Simulation summary

orthorhombic Si2ON2 [Cmc21] | r2SCANh | formation energy from the elements -1.9 eV atom⁻¹ [experiment: formation enthalpy = -888 kJ/mol (powder, 298.15 K, Knudsen-cell mass spectrometry)]
ScZrN2 [P4/mmm] | r2SCAN+rVV10 | formation energy from the elements -2.2 eV atom⁻¹
Y4TaN5 [I4] | r²SCAN | formation energy from the elements -1.8 eV atom⁻¹
rhombohedral CdAlSbS [R3m] | r²SCAN | formation energy from the elements -0.6 eV atom⁻¹